Computed values

compound & space group & case & functional & result & measured \\
\hline
InAlO$_3$ & P6$_3$/mmc, hexagonal & (10$\bar{1}$0) slab, 5.6 Å thin film & PET-OMAD-S+D3(BJ) (machine-learned potential) & surface energy 1.31 J m⁻² & - \\
TiZrSi$_2$ & Pmn2$_1$, orthorhombic & (010) slab, 20.3 Å thin film & GGA-PBE & DOS within ~0.2 eV of E$_F$ 0.498 states/eV per atom & - \\
scheelite-type PbWO4 & I41/a & (001) surface, 5.8 Å film & DFT-LDA & electron affinity (EA) 3.75 eV & - \\
hexagonal close-packed ruthenium & - & (0001) slab, 6.4 Å thin film & GGA-PBEsol & DOS within ~0.2 eV of E$_F$ 0.914 states/eV per atom & - \\
ZnMgO$_2$ & R$\bar{3}$m, rhombohedral & - & HSE06@PBE & calculated energy band gap 4.19 eV & ZnMgO2 (alloy, P63mc): band gap 4.5 eV (film) \\
MnP-type NiSi & Pnma & under -0.5% of biaxial strain in the (001) plane & r²SCAN & DOS within ~0.4 eV of E$_F$ 0.254 states/eV per atom & - \\
Pt$_2$NbSi$_3$ & Pmc2$_1$, orthorhombic & - & DFT-LDA & DOS within ~0.4 eV of E$_F$ 0.314 states/eV per atom & - \\
PtTiSi & F$\bar{4}$3m, cubic & - & revPBE & calculated min. direct gap 1.760 eV & - \\
TaW2 & P-3m1 & (10-10) surface, 11.8 Å film & GGA-PBE & work function Φ 4.17 eV & - \\
HfTaNb2N4 & P3m1 & (11-20) surface, 6.0 Å film & r²SCAN & DOS within ~0.2 eV of E$_F$ 0.535 states/eV per atom & - \\
TiHf$_3$C$_2$N$_2$ & P4mm, tetragonal & neutral vacant nitrogen site (next to 2 Hf and 4 Ti), 32-atom simulation cell & GGA-PBE & mean outward NN displacement Δr around the defect 0.120 Å; displacement d$_{max}$ of the most displaced host atom 0.161 Å & - \\
Li2Pd4ZnSn & R-3m & Ag substituting for Zn, 1 in 4 & DFT-LDA & DOS within ~0.4 eV of E$_F$ 0.361 states/eV per atom & - \\
NaCl-type cadmium selenide & - & (001) slab, 11.3 Å thin film & AM05 & work function Φ 4.98 eV & - \\
Al$_4$Ni$_3$Mn & P4/mmm, tetragonal & - & MACE-MPA-0 (machine-learned potential) & elastic constant C$_{44}$ 117.4 GPa; ν$_H$ 0.300 & - \\
barium disilicide & I4$_1$/amd, tetragonal & - & RPBE & DOS within ~0.4 eV of E$_F$ 0.326 states/eV per atom & - \\
PdHfSi & Pnma, orthorhombic & - & CHGNet 0.3.0 (machine-learned potential) & mean atomic volume 16.3 Å3/atom & volume 16.05 Å³/atom (diffraction) \\